DFT results

At the DFT-r2SCAN level, IrCaAs (Cmcm) shows a mean atomic volume of 19.0 A^3/atom. At the DFT-PBE level, Ni15Nb2Sc3 (R-3m) shows a computed E_gap of 0.00 eV. According to r2SCAN+rVV10, EuHgPb (P63mc) (remark: the magnetic order is undecided) has a site magnetic moment (max.) of 6.91 μ_B, a saturation magnetisation μ_0M_s of 0.00 T, an abs(P(E_F)) of 0.0 % and a lowest energy among non-FM spin configurations, referenced to FM of -1 meV per magnetic atom. At the r2SCAN+rVV10 level, NH4MnF3 (P-4m2) shows a net magnetic moment μ of 0.00 Bohr magnetons per atom. According to DFT-r2SCAN, CaLa2Sb2 (P4/mbm) has a mean atomic volume of 32.6 A^3/atom. At the DFT-HSE06 level, ordered Cs0.75Li0.25Sn (P21) shows a computed direct band gap of 1.55 eV. At the r2SCANh level, triclinic WCuO4 shows an electronic band gap (r2SCANh hybrid meta-GGA) of 2.73 eV and an E_g,dir − E_g (r2SCANh) of 0.06 eV. When it is measured, the band gap is 2.3 eV (triclinic, wolframite-related, 300 K, optical absorption). At the DFT-HSE06 level, Ag2CsPO4 (I-42m) shows a mean atomic volume of 16.1 A^3/atom. According to r2SCAN+U+rVV10, MoKCl3 (C2/m) has a density of 2.95 g/cm³ and an energy relative to competing phases of 147 meV per atom. According to r2SCAN+rVV10, Na2La2SnSe5 (C2/m) has a computed direct band gap of 1.71 eV. According to r2SCAN+rVV10, CdLi3Ge (R3m) has a computed E_gap of 0.00 eV. According to the learned potential PET-OMATPES, at its own relaxed structure and not DFT's, V2TiO7 (P21/m) has a MLIP-relaxed volume of 11.64 A^3/atom, an E_f (MLIP energies, MLIP-relaxed geometries) of -2.559 eV atom⁻¹ and a ΔE_MLIP vs. competing phases (all phases MLIP-relaxed) of 120 meV per atom. According to r2SCAN+rVV10, BiK2Cs (F-43m) has a formation energy per atom of -0.46 eV atom⁻¹. At the DFT-r2SCAN level, Ti2CuNaO6 (Cmmm) shows a mean atomic volume of 10.7 A^3/atom. At the DFT-r2SCAN level, spinel FeCr2S4 (Fd-3m) shows a mean atomic volume of 17.6 A^3/atom. Experiment gives FeCr2S4 (Fd-3m) a volume of 17.85 Å³/atom (diffraction). At the r2SCAN+D4 level, SiCl2 (C2/m) shows a density of 1.80 g/cm³ and an energy relative to competing phases of 146 meV per atom. At the DFT-HSE06 level, Rb5S2Cl (P212121) shows a computed direct band gap of 3.03 eV. According to DFT-r2SCAN, ZnAlPSe (Pmn21) has a density of 3.73 g/cm³ and a cohesion energy of 3.47 eV atom⁻¹. At the PBEsol+DMFT at 600 K with a fixed double counting level, Rh2Fe6N (P4mm) (double counting: fixed, kelvin: 600) shows a magnetic-ion contribution to the states at the poorer edge of the DMFT gap (0 if there is no gap or a wide band sets it) of 0.0 % and a site-averaged persistent magnetic moment μ_Fe in DMFT of 2.3 μ_B. At the DFT-PBE level, FeTlF4 (P21/c) shows a mean atomic volume of 16.4 A^3/atom. According to DFT-r2SCAN, GdPt2Cd5 (Immm) (remark: the magnetic order is undecided) has a net magnetic moment μ of 0.00 Bohr magnetons per atom. According to DFT-r2SCAN, VLiTe2 (P-3m1) has a density of 5.56 g/cm³, an energy relative to competing phases of 32 meV per atom, a cohesion energy of 3.48 eV atom⁻¹ and a density of states at the Fermi level of 0.79 per eV per atom. According to DFT-r2SCAN, Sn2Sr5As6 (Pbam) has a computed direct band gap of 0.44 eV. At the rev-vdW-DF2 level, CuBr-IV (P4/nmm) shows a density of 5.48 g/cm³ and an energy relative to competing phases of 57 meV per atom. As measured, CuBr (γ, F-43m) has a density of 5.132 g/cm³ (289 K, pycnometry). At the r2SCAN+U level, NaU2O6 (R3) shows a formation energy per atom of -3.12 eV atom⁻¹. At the DFT-r2SCAN level, MnTi4N5 (P4/nmm) shows a site magnetic moment (max.) of 3.49 μ_B, a saturation magnetisation μ_0M_s of 0.00 T, an abs(P(E_F)) of 0.0 % and a lowest energy among non-FM spin configurations, referenced to FM of -109 meV per magnetic atom. At the DFT-r2SCAN level, KLiMoO4 (P63) shows a net magnetic moment μ of 0.00 Bohr magnetons per atom. At the DFT-HSE06 level, Cu2BaS2 (I4/mmm) shows a computed E_gap of 1.44 eV. When Cu2BaS2 (phase not stated) is measured, the band gap is 2.3 eV. At the DFT-PBE level, V2BAs (R-3m) shows a formation energy per atom of -0.35 eV atom⁻¹. According to DFT-HSE06, NbCl4 (C2/m) has a computed E_gap of 2.05 eV. At the DFT-r2SCAN level, CrMnRaO4 (Cc) shows a computed direct band gap of 1.58 eV. According to DFT-r2SCAN, ordered LaZr0.5Ti0.5O3 (P21/c) has a site magnetic moment (max.) of 1.02 μ_B, a saturation magnetisation μ_0M_s of 0.00 T and a lowest energy among non-FM spin configurations, referenced to FM of -25 meV per magnetic atom.